{"formula": "Mn1 Rb2 Te2", "sg": "Ibam", "case": "under an applied pressure of 4 GPa", "xc": "GGA-PBE", "maximum local spin moment [μ_B]": 4.758}
{"formula": "YNi4GeSi", "sg": "Pnma", "xc": "GGA-PBE", "maximum local spin moment [μ_B]": 0.000}
{"formula": "Cs2 Cu1 F6 Ni1", "sg": "P4/mmm", "xc": "r²SCAN", "maximum local spin moment [μ_B]": 1.780}
{"formula": "Cr1 La4 Li1 O8", "sg": "Cmmm", "xc": "PBE+U", "maximum local spin moment [μ_B]": 2.830}
{"formula": "cubic perovskite cesium manganese fluoride", "experiment": "ordered moment = 4.77 μB (for Mn, 10 K, neutron powder diffraction)", "xc": "HSE", "maximum local spin moment [μ_B]": 4.619}
{"formula": "Cr1 F6 K1 Na1", "sg": "P63mc", "xc": "PBE+U", "maximum local spin moment [μ_B]": 2.000}
{"formula": "Fe1 Rb1 Te2", "sg": "C2/c", "case": "(100) biaxial strain, ε = -1.5%", "xc": "GGA-PBE", "maximum local spin moment [μ_B]": 2.901, "strain energy per atom [meV/atom]": 1.231, "mean in-plane stress σ∥ (positive = tensile) [GPa]": -0.350}
{"formula": "S7 Se1 V1 W3", "sg": "P3m1", "xc": "HSE", "maximum local spin moment [μ_B]": 1.144}